First-principles data

Task: estimate the DFT (PBE) result for C3Nb4Ta2 (space group #164).
Answer: lattice constant a 3.131 Å, lattice constant c 14.95 Å, density 10.07 g/cm³, mean distance to the nearest neighbour 2.196 Å, shortest distance from Ta to its first shell of neighbours 2.194 Å and longest distance from Ta to its first shell of neighbours 2.194 Å

Q: What does DFT (PBE) give for CHfTi (space group #160)?
A: The volume is 15 Å³/atom.

Task: estimate the PET-OMat-S (machine-learned potential) result for Mn15Co (space group Pm-3m).
Answer: elastic constant C11 137.4 GPa, elastic constant C12 138.8 GPa and elastic constant C44 115.3 GPa

Task: estimate the DFT (PBE) result for a sheet of HfS2 (+1% uniaxial strain along a shortest lattice vector).
Answer: energy relative to the unstrained cell 0.911 meV/atom and uniaxial stress, positive in tension 0.751 N/m

Q: What does MACE-MPA-0 (machine-learned potential) give for Bi2FeO6Ru (space group #146)?
A: The bulk modulus is 101 GPa.

Q: What does DFT (PBEsol) give for CsKMgSe2 (space group #115) (at p = 3 GPa) (remark: doubtful)?
A: The hole mass (harmonic mean over directions) is 1.167 m_e.

Q: What does DFT (PBE) give for Nb3O8Ta (space group #12) (uniaxial strain ε = +1% along [100])?
A: The longest distance from O to its first shell of neighbours is 2.090 Å and the mean transverse strain is -0.403 %.

Q: What does optB88-vdW give for VMoO5 (space group I4mm) (at 5 GPa)?
A: The volume is 16 Å³/atom.
When VMoO5 (P4/n) at ambient pressure is measured, the volume is 13.30 Å³/atom (diffraction).